Simulation summary

crystal; space group; case; theory; calculated electronic band gap [eV]; expt.
Ga1 S2 Sb3 Se2 Te2; Cm; -; HLE17; 0.91; -
Ag1 I4 Li2 Na1; I-42m; [110] axis strained uniaxially by -1.5%; HSE06; 4.20; -
Al1 O6 Sn2 Ta1; R-3; -; HSE06; 2.76; -
Fe3 Zn1; Pm-3m; -; HISS; 0.00; -
fluorite CaF2; -; -; revPBE0; 10.46; band gap = 11.8 eV
H1 I1 O1 Zr1; R-3m; -; HSE06+D3(BJ); 2.98; -
Ba3 O1 Si1; Imma; pressurized to 4.5 GPa; HSE06; 0.25; Ba3 O1 Si1 (orthorhombic inverse perovskite, Pnma) at ambient pressure: band gap = 0.62 eV (ceramic, 300 K, diffuse reflectance)
1T-PdSe2; P-3m1; -1% uniaxial strain along [0001]; r²SCAN; 0.00; unstrained PdSe2 (layered pentagonal, Pbca): band gap = 0.49 eV (300 K, photoconductor spectral response)
Ag2 Be1 Se4 Ti1; I-42m; -; PBEsol+U; 0.92; -
Pb5S2Se3; I4/mmm; -; HSE06; 0.78; -
La2 Mg1 O6 V1; R-3; -; PBEsol+DMFT; 0.71; -
N3 Nb1 Ti1 W1; P-6; -; PBEsol; 0.00; -